First-principles data

With DFT (PBE), we obtain for rhombohedral BaPbSSe (space group R3m, rhombohedral) an electron effective mass m* of 0.26 m0. Calculations on the neutral lanthanum vacancy (V(La)) in tetragonal MgLa2Ni2 (space group P4/mbm, tetragonal) (30-atom supercell, elemental reference states) with r2SCAN+rVV10 (remark: doubtful: it includes the strain energy of another functional's geometry) yield a defect formation enthalpy ΔH_f of 3.23 eV. With DFT (PBE), we obtain for the neutral gallium vacancy (V(Ga)) in orthorhombic GaAl2NAs2 (space group Imm2, orthorhombic) (30 atoms per supercell) a DOS within ~0.4 eV of E_F of 0.136 states/eV per atom. With DFT (PBEsol), we obtain for the (11-20) surface of Ni2AsBi (space group P-6m2) (5.7 Å film) a work function φ of 4.52 eV. With DFT (PBEsol), we obtain for silicon incorporated on the carbon sublattice (Si(C)) in hexagonal CrMoCN (space group P-6m2, hexagonal) (site fraction 1/8) a DOS within ~0.4 eV of E_F of 0.426 states/eV per atom. Calculations on the (11-20) facet of rhombohedral InAlPBi (space group R3m, rhombohedral) (6.5 Å thick) with DFT (PBEsol) yield a surface energy of 0.55 J/m2. With r2SCAN+D3(BJ), we obtain for the neutral oxygen vacancy (V(O)) (site 3 of 4) in monoclinic Sc2TaNbO8 (space group P2, monoclinic) (24-atom supercell, elemental reference states) (remark: doubtful: it includes the strain energy of another functional's geometry) a defect formation enthalpy ΔH_f of 7.21 eV. Calculations on cubic Al (space group Fm-3m, cubic) with DFT (PBEsol) yield a DOS within ~0.4 eV of E_F of 0.423 states/eV per atom, a ħω_p (directional average) of 12.48 eV and a ρ × λ (directional average) of 4.993 10⁻¹⁶ Ω m². Experimentally, it has a plasma energy of 15.2 eV (from fit of measured dielectric function to free-electron model, optical) and a product of resistivity and mean free path of 7.6 10⁻¹⁶ Ω m² (single crystal, by Fuchs' model, residual resistivity against thickness). Calculations on hexagonal HfMoN2 (space group P-6m2, hexagonal) with SevenNet-l3i5 (machine-learned potential) yield an elastic stiffness coefficient c44 of 90.18 GPa, a VRH Poisson's ratio of 0.355, a polycrystalline P-wave velocity of 6.312 km s⁻¹, a speed of sound (shear waves, polycrystal) of 2.992 km s⁻¹ and a θ_D^el of 448.5 K. Calculations on zinc-blende GaP with MS2 yield a V/N of 20.7 Å³/atom. Measurements on it find a volume of 20.24 Å³/atom (diffraction). Calculations on the (100) surface of HfTiSi2 (space group Pmn21) (5.5 Å film) with DFT (PBEsol) yield a DOS within ~0.2 eV of E_F of 0.533 states/eV per atom. Calculations on the (110) facet of chalcopyrite BeSiAs2 (3.8 Å thick) with DFT (r2SCAN) yield a theoretical energy gap of 1.52 eV.